Computed values

formula; space group; system; lab value; method; remark; V/N [A^3/atom]
Ti3ZrO8 (titanium zirconium oxide); Pm; -; -; PET-OMAD-S (machine-learned potential); -; 17.5
Re3Co3Pt2; P-6m2; -; -; MACE-MPA-0 (machine-learned potential); -; 13.5
CuScO2; P-6m2; -; CuScO2 (P63/mmc): volume 12.79 Å³/atom (300 K, diffraction); PBEsol; -; 12.0
quartz-type GeO2; -; ε_[1-100] = +0.75%, uniaxial; unstrained GeO2 (P3221): volume 13.53 Å³/atom (diffraction); PBEsol; -; 13.7
Ca2ZrTiO6 (calcium zirconium titanium oxide); Fm-3m; -; -; r²SCAN; -; 12.7
FePb2TaO6 (iron lead tantalum oxide); Fm-3m; -; -; SevenNet-l3i5 (machine-learned potential); not the ground state; 13.2
rutile-type ZrO2; P42/mnm; -; ZrO2 (P21/c): volume 11.72 Å³/atom (diffraction); PET-MAD-S 1.6 (machine-learned potential); -; 12.9
NaCsO8I2; R-3m; -; -; PBEsol; -; 18.4
Co2BaPAs; I4mm; -; -; LDA; -; 17.4
MgZnO2 (magnesium zinc oxide); P3m1; -; -; PBE; -; 12.3
CaAgP (calcium silver phosphide); P-62m; -; volume 19.93 Å³/atom (diffraction); PET-OMat-S (machine-learned potential); -; 20.2
GaAlAsSb; Pmm2; -3% biaxial strain in the (001) plane; -; PBEsol; -; 25.0
Sc6GaN7 (scandium gallium nitride); Immm; (001)-plane biaxial strain: +0.5%; -; SevenNet-l3i5 (machine-learned potential); -; 11.4
CsVSe2O6; Cc; -; -; PBE+U; -; 18.9
GaAlAsP; Pmm2; (010)-plane biaxial strain: -2.4%; -; PET-OMAD-S (machine-learned potential); -; 20.8
Y6ScAlN8 (yttrium scandium aluminum nitride); C2/m; ε_[001] = -1%, uniaxial; -; PBEsol; -; 13.1
Ge2Si; I-4m2; (001)-plane biaxial strain: -1%; -; LDA; -; 21.3
Bi2S3; R-3m; -2% uniaxial strain along [11-20]; unstrained Bi2S3 (Pnma): volume 25.11 Å³/atom (diffraction); PBE+D3(BJ); -; 25.2
WMo7N8 (tungsten molybdenum nitride); P3m1; -; -; r²SCAN; -; 10.1
Pb3P2As4Cl4; P3m1; at a pressure of 6 GPa; -; LDA; -; 21.2
intermetallic YScPb; I4/mmm; (001)-plane biaxial strain: -0.75%; -; PBE; -; 27.2
In2GaAlSe6 (indium gallium aluminum selenide); P-6m2; -; -; PBEsol; -; 24.3
Ge7C; P-43m; -; -; GFN1-xTB (tight binding); -; 21.3
Ni4Bi3Sb (nickel bismuth antimonide); P-6m2; ε_[1-100] = -1.5%, uniaxial; -; PET-MAD-S 1.6 (machine-learned potential); -; 18.7
TiSiO4; P2; -; -; PBEsol; -; 15.9
Na2CdSi (sodium cadmium silicide); F-43m; -; -; PET-MAD-S 1.6 (machine-learned potential); -; 20.4
Sn2VS2Se4; Cm; (001)-plane biaxial strain: +0.75%; -; PBE+D3(BJ); -; 22.6
Cr4GaAlC2; P-6m2; -; -; PBE; -; 11.1
Hf3TiN4 (hafnium titanium nitride); Pmm2; -; -; r²SCAN; -; 11.1
Ga2AlAs3 (gallium aluminum arsenide); P3m1; -; -; PET-OMat-S+D3(BJ) (machine-learned potential); -; 22.9
Zn5Se2Te3; R3m; +2% biaxial strain in the (10-10) plane; -; SevenNet-0+D3(BJ) (machine-learned potential); -; 26.4
Zr3HfS2Se6; Pm; ε_[010] = -1.5%, uniaxial; -; GFN1-xTB (tight binding); doubtful: it relaxed to a cell whose proportions differ from the given one's by over 8%; 23.9